Computed values

crystal; space group; case; theory; average volume per atom [A^3/atom]; measured
Mo₂GeC; P3m1, trigonal; -; GGA-PBE; 16.1; -
MnP-type NiSi; -; at 6 GPa; r2SCAN meta-GGA; 11.5; NiSi (Pnma) at ambient pressure: volume 12.15 Å³/atom (diffraction)
Nb₂SrBaO₆; P4/mmm, tetragonal; -; SevenNet-l3i5 (machine-learned potential); 14.0; -
PbSnSTe; C2/m; -; GGA-PBE; 29.9; -
Ni₃CoSi₈; Cmmm, orthorhombic; -; RPBE; 13.5; -
GaInSSe; P-6m2, hexagonal; -; rVV10; 26.6; -
Sn₂HgCaLi₄; R-3m, rhombohedral; -; MACE-MPA-0 (machine-learned potential); 21.0; -
PtPdSi; F-43m; +1.5% uniaxial strain along [001]; GGA-PBE; 15.7; -
Co₆Nb₇; R-3m, rhombohedral; +1.5% biaxial strain in the (0001) plane; GGA-PBE; 14.6; -
ZrHf₂GeO₈; Pmm2, orthorhombic; -; GGA-PBE; 11.2; -
AlTi₂Mo; Fm-3m, cubic; -; r²SCAN+rVV10; 15.8; -
Ti₂HfN₃; C2/m, monoclinic; +3% biaxial strain in the (001) plane; PET-OMat-S (machine-learned potential); 10.8; -